{"compound": "Co2Mo2Nb3", "space_group": "#166", "method": "PET-OMat-S (machine-learned potential)", "volume [Å³ per atom]": 15}
{"compound": "CoTa7", "space_group": "#200", "method": "OFR2", "volume [Å³ per atom]": 17}
{"compound": "Pd3Pt5", "space_group": "#166", "method": "BEEF-vdW", "volume [Å³ per atom]": 16}
{"compound": "C5Ta2TiW2", "space_group": "#160", "method": "DFT-PBEsol", "volume [Å³ per atom]": 10}
{"compound": "A15 AuZr3", "experiment": "volume 20.64 Å³/atom (diffraction)", "method": "vdW-DF2", "volume [Å³ per atom]": 23}
{"compound": "β-Mg2O7P2", "experiment": "volume 10.69 Å³/atom (diffraction)", "method": "DFT-r2SCAN", "volume [Å³ per atom]": 11}
{"compound": "AgSr5", "space_group": "#123", "system": "ε_biax = -2% in the (100) plane", "method": "DFT-PBEsol", "volume [Å³ per atom]": 42}
{"compound": "NbO6Pb2Y", "space_group": "#12", "method": "DFT (LDA)", "volume [Å³ per atom]": 14}
{"compound": "CuNi4Ti", "space_group": "#216", "system": "at 10 GPa", "method": "DFT-PBEsol", "volume [Å³ per atom]": 11}
{"compound": "FeNi2Sb", "space_group": "Fm-3m", "method": "DFT-r2SCAN", "remark": "not the ground state", "volume [Å³ per atom]": 13}
{"compound": "C4H10NO5Re", "space_group": "#29", "experiment": "volume 9.40 Å³/atom (100 K, diffraction)", "method": "r2SCAN+D3(BJ)", "volume [Å³ per atom]": 9}
{"compound": "MoNb2Se4Te2", "space_group": "#156", "method": "rVV10", "volume [Å³ per atom]": 25}
{"compound": "LaSe2Tl", "space_group": "#166", "method": "DFT-r2SCAN", "volume [Å³ per atom]": 32}
{"compound": "Hg3MnSe4", "space_group": "#215", "system": "ε_biax = +1% in the (111) plane", "method": "N12", "volume [Å³ per atom]": 28}
{"compound": "ordered Sn0.875Si0.125", "space_group": "#8", "method": "AM05", "volume [Å³ per atom]": 33}
{"compound": "CuHf2IrTi2", "space_group": "#123", "system": "ε_biax = -2.4% in the (001) plane", "method": "PET-OMat-S (machine-learned potential)", "volume [Å³ per atom]": 17}